Task: estimate the DFT-PBEsol result for the thallium indium vanadium fluoride Tl₂InVF₆ [Fm3̄m, No. 225].
Answer: mass per unit volume 6.495 g/cm3, average distance from each atom to its closest neighbor 2.239 Å, a-axis lattice constant 8.896 Å and average of the 6 shortest interatomic distances from the V site 1.938 Å

Task: estimate the PBE+D3(BJ) result for Ga2PAs [P3m1].
Answer: lowest optical phonon frequency at Γ (imaginary shown as negative) 61.33 cm-1

Q: What does EAM (force field) give for intermetallic NiAg [P4/mmm, No. 123]?
A: The elastic stiffness constant C44 is 58.61 GPa, the Hill-averaged Poisson ratio is 0.366, the aggregate compressional wave velocity V_P is 4.316 km s⁻¹, the v_t (polycrystal) is 1.987 km s⁻¹ and the Debye temperature from elastic wave velocities is 273.0 K.

Q: What does rev-vdW-DF2 give for GeSn₂C₂ [R3m, No. 160]?
A: The electronic density of states near the Fermi level (within about 0.2 eV) is 0.218 states/eV per atom.

Task: estimate the DFT-r2SCAN result for Si2GeSn [P-4m2] (-1% biaxial strain in the (110) plane).
Answer: average volume per atom 23.9 Å³/atom

Q: What does GW (G0W0@PBE) give for the cesium bismuth fluoride CsBiF₆ [R3̄, No. 148] (+1% biaxial strain in the (0001) plane)?
A: The calculated energy band gap is 6.49 eV.

Q: What does DFT-r2SCAN give for calcite-type InBO3 [R-3c] (-4.5% biaxial strain in the (10-10) plane)?
A: The average volume per atom is 10.0 Å³/atom.
As measured, unstrained InBO3 (R-3c) has a volume of 10.36 Å³/atom (296 K, diffraction).

Q: What does HSE06@PBE give for orthorhombic GeS [Pnma] (-2.4% biaxial strain in the (100) plane)?
A: The calculated energy band gap is 0.94 eV.
As measured, unstrained GeS (orthorhombic layered alpha-GeS, Pnma) has a band gap of 1.69 eV (0 K, optical absorption).

Q: What does vdW-DF-cx give for Sc₂Ge₂Te₅ [P3̄m1, No. 164] (remark: doubtful: it includes the strain energy of another functional's geometry)?
A: The formation energy is -0.73 eV/atom.

Q: What does DFT-PBE give for Sr2HfSnO6 [P4/m] (+0.8% uniaxial strain along [100])?
A: The harmonic mean of the directional hole effective masses is 1.192 m_0, the E_strain is 0.514 meV per atom and the applied uniaxial stress (σ > 0 for tension) is 1.583 GPa.

Q: What does DFT-r2SCAN give for ordered Ta₀.₂₅Nb₀.₇₅O₂ [C2/m, No. 12]?
A: The electronic density of states near the Fermi level (within about 0.4 eV) is 0.421 states/eV per atom.

Q: What does HSE06@PBE give for ordered K₀.₅Li₀.₅Ta₀.₅Nb₀.₅O₃ [R3, No. 146]?
A: The calculated energy band gap is 5.89 eV.

Q: What does DFT-PBEsol give for intermetallic W₃Al₅ [P4/mmm, No. 123]?
A: The electronic density of states near the Fermi level (within about 0.2 eV) is 0.610 states/eV per atom.

Task: estimate the DFT (LDA) result for Hf2ZrNb3N6 [P3m1].
Answer: a-axis lattice constant 3.132 Å, lattice constant c 15.26 Å, mass per unit volume 10.39 g/cm3, average distance from each atom to its closest neighbor 2.200 Å, minimum first-shell distance around Hf 2.199 Å and d_max from Hf to its first coordination shell 2.216 Å

Q: What does SCAN give for Sr2TiNbO6 [P4/mmm] (on the lattice of Sr2ZrNbO6)?
A: The electronic density of states near the Fermi level (within about 0.2 eV) is 0.237 states/eV per atom.

Task: estimate the PBE+D3(BJ) result for hexagonal Sb₂Te [P3̄m1, No. 164] (+1% biaxial strain in the (0001) plane, other dimensions held).
Answer: E_strain 2.013 meV per atom and mean biaxial stress (tension positive) 1.082 GPa

Task: estimate the DFT-PBE result for LiFePO₄ [R3̄, No. 148] (remark: not the ground state).
Answer: highest spin magnetic moment among all atomic sites 3.307 μB
Experiment gives LiFePO4 (olivine, Pnma) an ordered moment of 3.8 μB (for Fe, neutron diffraction).

Task: estimate the WC result for the yttrium aluminum nitride YAl₂N₃ [Immm, No. 71].
Answer: calculated lowest direct band-gap energy E_dir 1.989 eV

Q: What does DFT-r2SCAN give for the zinc yttrium niobium oxide Zn₂YNbO₆ [Cc, No. 9]?
A: The average volume per atom is 13.0 Å³/atom.

Q: What does PBEsol0 give for TiO2 [P3221] (-1.5% biaxial strain in the (0001) plane)?
A: The calculated lowest direct band-gap energy E_dir is 5.902 eV.
In the lab, unstrained TiO2 (anatase, I41/amd) shows a smallest direct gap of 3.5 eV.

Task: estimate the DFT-r2SCAN result for intermetallic NiFe [P4/nmm, No. 129] (+2% biaxial strain in the (110) plane, other dimensions held).
Answer: electronic density of states near the Fermi level (within about 0.2 eV) 0.894 states/eV per atom, average band velocity magnitude at E_F 3.293 10⁵ m/s, spin polarization around the Fermi energy -66.92 % and highest spin magnetic moment among all atomic sites 2.898 μB
In experiments on unstrained Fe0.5Ni0.5 (alloy, Fm-3m), the ordered moment is 2.6 μB (for Fe, neutron diffraction and magnetometry).

Task: estimate the PET-OMat-S (machine-learned potential) result for intermetallic CoAl₂ [P3̄m1, No. 164].
Answer: formation energy -0.22 eV/atom

Task: estimate the RPBE result for a sheet of HfSTe.
Answer: calculated energy band gap 0.00 eV

Q: What does SCAN give for matlockite PbFCl (at 4 GPa) (remark: doubtful)?
A: The harmonic mean of the directional hole effective masses is 0.882 m_0.

Task: estimate the PBE+D3(BJ) result for a free-standing 2D crystal of gallium sulfide GaS.
Answer: ionization potential 6.36 eV

Q: What does HSE06@PBE give for the indium gallium oxide InGaO₃ [R3c, No. 161]?
A: The calculated energy band gap is 3.35 eV.
In the lab, InGaO3 (β-Ga2O3 type, C2/m) shows a band gap of 3.3 eV (approximate).

Q: What does revPBE give for HfSi₃O₈ [R3m, No. 160]?
A: The average volume per atom is 20.4 Å³/atom.

Q: What does GFN1-xTB (tight binding) give for W4Se7S [Cm]?
A: The average volume per atom is 18.6 Å³/atom.

Q: What does HSE06@PBE give for ZnSiO3 [Ibam] (+3% biaxial strain in the (001) plane, other dimensions held)?
A: The calculated energy band gap is 5.16 eV.

Q: What does DFT-r2SCAN give for the tantalum silicide Ta₃Si₅ [P4/mmm, No. 123] (at 5 GPa)?
A: The electronic density of states near the Fermi level (within about 0.2 eV) is 0.722 states/eV per atom.

Task: estimate the revTPSS result for the tungsten sulfide WS₃ [P4/ncc, No. 130].
Answer: harmonic mean of the directional hole effective masses 0.953 m_0

Task: estimate the DFT-PBEsol result for a free-standing 2D crystal of As₂Te₃ (remark: without LO-TO splitting).
Answer: maximum zone-center phonon frequency (no LO-TO splitting) 211 cm-1